{"formula": "SeO2", "sg": "Pmc21", "case": "+2% biaxial strain in the (010) plane", "xc": "rev-vdW-DF2", "remark": "doubtful: it relaxed to a cell whose proportions differ from the given one's by over 8%", "effective mass of electrons [mₑ]": 0.94}
{"formula": "Pt2Ni2CoRu3", "sg": "I4mm", "xc": "MS0", "remark": "doubtful: it includes the strain energy of another functional's geometry", "E_form [eV per atom]": 0.1}
{"formula": "MgFePdPt", "sg": "Pmma", "case": "Pmma order with 100% unlike pairs", "xc": "r²SCAN", "volumetric mass density [g cm⁻³]": 10.76, "mean nearest-neighbour distance [Å]": 2.674}
{"formula": "NiMnO2F2", "sg": "Cmmm", "xc": "r2SCAN+rVV10", "remark": "not the ground state", "average volume per atom [Å^3/atom]": 10}
{"formula": "Hf3Ti3GeSi2", "sg": "P-62m", "xc": "HSE", "computed energy band gap [eV]": 0.0}
{"formula": "NaHg2GaS4", "sg": "I-42m", "xc": "GGA-PBEsol", "average volume per atom [Å^3/atom]": 24}
{"formula": "TaTiSi", "sg": "P4/nmm", "xc": "HSE", "lowest q = 0 optical phonon frequency ν_opt (minus sign if imaginary) [1/cm]": 137.8}
{"formula": "Cd2GaBiO6", "sg": "R3", "case": "on the lattice of Mg2GaBiO6", "xc": "GGA-PBEsol", "computed energy band gap [eV]": 0.5}
{"formula": "Ga3Al2N4P", "sg": "Cm", "xc": "GGA-PBEsol", "orientationally averaged effective hole mass (harmonic average) [mₑ]": 0.380}
{"formula": "LaNi2Al2", "sg": "P4/nmm", "case": "on the lattice of LaPd2Al2", "xc": "MS0", "electronic DOS in a window of about ±0.2 eV centered on the Fermi energy [states/eV per atom]": 0.845}
{"formula": "C22H24S2", "sg": "P-1", "xc": "HSE06+D3", "lattice parameter along the a axis [Å]": 4.530, "unit cell dimension b [Å]": 7.632, "unit-cell edge length c [Å]": 13.24, "volumetric mass density [g cm⁻³]": 1.302, "mean nearest-neighbour distance [Å]": 1.166, "shortest H–X distance (X in the first shell) [Å]": 1.083}
{"formula": "Pd3In", "sg": "Pm-3m", "xc": "r²SCAN", "electronic DOS in a window of about ±0.2 eV centered on the Fermi energy [states/eV per atom]": 0.756, "mean magnitude of the group velocity on the Fermi surface [10⁵ m/s]": 3.695}
{"formula": "Mn3NbIn8", "sg": "P3m1", "case": "at 10 GPa", "xc": "GGA-PBEsol", "lattice parameter along the a axis [Å]": 5.598, "unit-cell edge length c [Å]": 8.374, "volumetric mass density [g cm⁻³]": 8.595, "mean nearest-neighbour distance [Å]": 2.725, "average distance from the In site to its first coordination shell [Å]": 2.920}
{"formula": "C6H15Cl3CuN2O", "sg": "Pna21", "xc": "rVV10", "lattice parameter along the a axis [Å]": 15.90, "unit cell dimension b [Å]": 7.593, "unit-cell edge length c [Å]": 8.934, "volumetric mass density [g cm⁻³]": 1.854, "mean nearest-neighbour distance [Å]": 1.244, "shortest O–X distance (X in the first shell) [Å]": 0.996, "experimental value": "a = 15.847, b = 7.682, c = 8.976 Å (93 K, diffraction, on the paper's own axes)"}
{"formula": "CH3Cl", "sg": "Cmc21", "case": "at 3 GPa", "xc": "r2SCAN+D3(BJ)", "average volume per atom [Å^3/atom]": 10}
{"formula": "RbLiCuAs", "sg": "P21/m", "case": "+1% biaxial strain in the (001) plane", "xc": "evGW0@PBEsol", "computed energy band gap [eV]": 1.0}
{"formula": "Cr3Co", "sg": "Pm-3n", "xc": "PBEsol+DMFT", "largest screened d-shell local moment in the paramagnetic phase [μB]": 0.358, "maximum equal-time d-shell moment [μB]": 1.995, "ratio of the quasiparticle effective mass to the band mass": 1.476}
{"formula": "Hf3S5Te", "sg": "P3m1", "case": "+2.4% biaxial strain in the (0001) plane", "xc": "r2SCAN+rVV10", "electronic DOS in a window of about ±0.2 eV centered on the Fermi energy [states/eV per atom]": 0.167}
{"formula": "RbMgCuTe2", "sg": "I-4m2", "xc": "GGA-PBEsol", "stiffness matrix element C33 [GPa]": 37.70, "stiffness matrix element C44 [GPa]": 10.78, "polycrystalline Poisson's ratio ν (Hill average)": 0.280, "longitudinal wave velocity of the polycrystalline aggregate [km s⁻¹]": 2.948, "transverse acoustic velocity vT in polycrystalline form [km s⁻¹]": 1.629, "elastic-constant Debye temperature TD [K]": 176.2}
{"formula": "CaPdSn6", "sg": "P4/mmm", "xc": "revTPSS", "optical reflectance for 589 nm light [%]": 69.70, "n(589 nm)": 2.809, "extinction coefficient κ (λ = 589 nm)": 4.752, "n(193 nm)": 0.499, "extinction coefficient κ (λ = 193 nm)": 1.997}
{"formula": "Ta2VWN4", "sg": "P3m1", "case": "-3.6% biaxial strain in the (0001) plane", "xc": "WC", "electronic DOS in a window of about ±0.2 eV centered on the Fermi energy [states/eV per atom]": 0.233}
{"formula": "CaYLi2Pb2", "sg": "P-3m1", "xc": "PET-OMat-S (machine-learned potential)", "stiffness matrix element C44 [GPa]": 25.43, "polycrystalline Poisson's ratio ν (Hill average)": 0.192, "longitudinal wave velocity of the polycrystalline aggregate [km s⁻¹]": 3.457, "transverse acoustic velocity vT in polycrystalline form [km s⁻¹]": 2.134, "elastic-constant Debye temperature TD [K]": 238.3}
{"formula": "Ta2NbMo3", "sg": "I4/mmm", "case": "-1.5% biaxial strain in the (001) plane", "xc": "MACE-MPA-0 (machine-learned potential)", "strain energy Es [meV/atom]": 12.99, "mean in-plane normal stress in the tension-positive convention [GPa]": -8.323}
{"formula": "C18H4F4N4S4", "sg": "P-1", "xc": "rVV10", "remark": "doubtful", "effective mass of electrons [mₑ]": 2.20}
{"formula": "Mg4IrPtIn2", "sg": "P-6m2", "xc": "MACE-MPA-0 (machine-learned potential)", "incompressibility [GPa]": 80}
{"formula": "SrB6", "sg": "Pm-3m", "case": "on the lattice of CaB6", "xc": "PET-OMat-S (machine-learned potential)", "incompressibility [GPa]": 158}
{"formula": "zinc blende MgSe", "case": "+3% biaxial strain in the (001) plane", "xc": "GGA-PBEsol", "onset energy of strong light absorption (abs. coeff. 10/μm) [eV]": 3.731, "optical reflectance for 589 nm light [%]": 17.95, "n(589 nm)": 2.471, "extinction coefficient κ (λ = 589 nm)": 0.000, "n(193 nm)": 2.428, "extinction coefficient κ (λ = 193 nm)": 1.701, "experimental value": "unstrained MgSe (halite type, Fm-3m): refractive index 2.48 (at 589 nm)"}
{"formula": "Cd6S2Se3Te", "sg": "Cm", "case": "-1.6% biaxial strain in the (001) plane", "xc": "r²SCAN", "computed direct band gap [eV]": 0.765}
{"formula": "Cs2ThBr6", "sg": "Fm-3m", "xc": "r²SCAN", "E_form [eV per atom]": -2.2}
{"formula": "RaSrCaFeS6", "sg": "F-43m", "xc": "r2SCAN+rVV10", "average volume per atom [Å^3/atom]": 24}
{"formula": "TiCu3Al8", "sg": "C222", "case": "at 3 GPa", "xc": "AM05", "electronic DOS in a window of about ±0.4 eV centered on the Fermi energy [states/eV per atom]": 0.403}
{"formula": "AgTeS2", "sg": "Pmn21", "xc": "GGA-PBEsol", "average volume per atom [Å^3/atom]": 23}